{"formula": "Ni3InSn2", "sg": "Cmmm", "xc": "r²SCAN", "cell parameter a [Å]": 5.285, "length of lattice vector b [Å]": 9.139, "lattice parameter c [Å]": 4.224, "mass density [g cm⁻³]": 8.600, "mean nearest-neighbour distance [Å]": 2.611, "average distance from Ni to its 10 nearest neighbors [Å]": 2.626}
{"formula": "Mg2LaZn4", "sg": "I4/mmm", "xc": "r²SCAN", "cell parameter a [Å]": 6.967, "lattice parameter c [Å]": 5.580, "mass density [g cm⁻³]": 5.505, "mean nearest-neighbour distance [Å]": 2.726}
{"formula": "AlVO4", "sg": "C2/m", "xc": "HSE06", "cell parameter a [Å]": 11.61, "length of lattice vector b [Å]": 3.590, "lattice parameter c [Å]": 6.392, "mass density [g cm⁻³]": 3.715, "mean nearest-neighbour distance [Å]": 1.742, "cell angle beta (conventional cell) [degrees]": 107.7}
{"formula": "Ag2CuAl", "sg": "P4/mmm", "xc": "r²SCAN", "remark": "doubtful: the k-mesh, or the interpolation on it, may be too coarse", "cell parameter a [Å]": 4.046, "lattice parameter c [Å]": 3.697, "mean nearest-neighbour distance [Å]": 2.740}
{"formula": "D022 VAl3", "xc": "r²SCAN", "cell parameter a [Å]": 3.744, "lattice parameter c [Å]": 8.241, "mass density [g cm⁻³]": 3.791, "mean nearest-neighbour distance [Å]": 2.648, "minimum first-shell coordination distance d_min of V [Å]": 2.648, "longest V bond length in the first coordination shell [Å]": 2.784, "experiment": "a = 3.78, c = 8.322 Å (tetragonal)"}
{"formula": "AlGaV2O8", "sg": "Cm", "xc": "r²SCAN", "cell parameter a [Å]": 11.83, "length of lattice vector b [Å]": 3.613, "lattice parameter c [Å]": 6.464, "mass density [g cm⁻³]": 4.119, "mean nearest-neighbour distance [Å]": 1.764, "cell angle beta (conventional cell) [degrees]": 107.7}
{"formula": "Ti2Bi5O12", "sg": "C2/m", "xc": "r²SCAN", "cell parameter a [Å]": 12.63, "length of lattice vector b [Å]": 6.060, "lattice parameter c [Å]": 7.296, "mass density [g cm⁻³]": 8.297, "mean nearest-neighbour distance [Å]": 2.121, "cell angle beta (conventional cell) [degrees]": 107.2}
{"formula": "Na2Li2SnO4", "sg": "C2/m", "case": "uniaxially strained by +3% along [100]", "xc": "r²SCAN", "cell parameter a [Å]": 11.27, "length of lattice vector b [Å]": 3.176, "lattice parameter c [Å]": 7.711, "mass density [g cm⁻³]": 3.720, "mean nearest-neighbour distance [Å]": 2.041, "minimum first-shell coordination distance d_min of Sn [Å]": 2.044}
{"formula": "AuAg3", "sg": "I4/mmm", "xc": "r²SCAN", "cell parameter a [Å]": 4.109, "lattice parameter c [Å]": 8.213, "mass density [g cm⁻³]": 12.47, "mean nearest-neighbour distance [Å]": 2.905, "minimum first-shell coordination distance d_min of Ag [Å]": 2.905, "longest Ag bond length in the first coordination shell [Å]": 2.906}
{"formula": "SnSi7", "sg": "Cm", "xc": "HSE06", "cell parameter a [Å]": 13.07, "length of lattice vector b [Å]": 3.938, "lattice parameter c [Å]": 6.836, "mass density [g cm⁻³]": 3.021, "mean nearest-neighbour distance [Å]": 2.373, "cell angle beta (conventional cell) [degrees]": 99.92}
{"formula": "HfNi2Si2", "sg": "I4/mmm", "case": "uniaxially strained by +1% along [001]", "xc": "r²SCAN", "cell parameter a [Å]": 3.710, "lattice parameter c [Å]": 9.717, "mass density [g cm⁻³]": 8.744, "mean nearest-neighbour distance [Å]": 2.374, "minimum first-shell coordination distance d_min of Hf [Å]": 2.866, "longest Hf bond length in the first coordination shell [Å]": 3.056}
{"formula": "Ca5Se4Te", "sg": "I4/m", "case": "-3% biaxial strain in the (001) plane", "xc": "r²SCAN", "cell parameter a [Å]": 9.239, "lattice parameter c [Å]": 6.107, "mass density [g cm⁻³]": 4.102, "mean nearest-neighbour distance [Å]": 2.871, "minimum first-shell coordination distance d_min of Te [Å]": 3.026, "longest Te bond length in the first coordination shell [Å]": 3.054}
{"formula": "Sc3AlO", "sg": "Pm-3m", "xc": "r²SCAN", "cell parameter a [Å]": 4.381, "mass density [g cm⁻³]": 3.513, "mean nearest-neighbour distance [Å]": 2.372}
{"formula": "Ir2RhAl3", "sg": "Cmmm", "case": "-2% biaxial strain in the (001) plane", "xc": "r²SCAN", "cell parameter a [Å]": 4.141, "length of lattice vector b [Å]": 12.42, "lattice parameter c [Å]": 3.067, "mass density [g cm⁻³]": 11.96, "mean nearest-neighbour distance [Å]": 2.570, "minimum first-shell coordination distance d_min of Ir [Å]": 2.576}
{"formula": "Ca2Au", "sg": "Cmce", "case": "-1% uniaxial strain along [100]", "xc": "r²SCAN", "cell parameter a [Å]": 4.392, "length of lattice vector b [Å]": 7.060, "lattice parameter c [Å]": 13.19, "mass density [g cm⁻³]": 4.503, "mean nearest-neighbour distance [Å]": 2.926, "minimum first-shell coordination distance d_min of Ca [Å]": 2.926}
{"formula": "brookite (TiO2)", "case": "uniaxially strained by +1.6% along [001]", "xc": "r²SCAN", "cell parameter a [Å]": 5.113, "length of lattice vector b [Å]": 9.135, "lattice parameter c [Å]": 5.541, "mass density [g cm⁻³]": 4.099, "mean nearest-neighbour distance [Å]": 1.877, "minimum first-shell coordination distance d_min of O [Å]": 1.857, "experiment": "TiO2 (Pbca): a = 5.138 Å (single crystal, 298 K, single-crystal X-ray diffraction, on the paper's own axes); unstrained TiO2 (brookite, Pbca): density 4.14 g/cm³ (printed as specific gravity)"}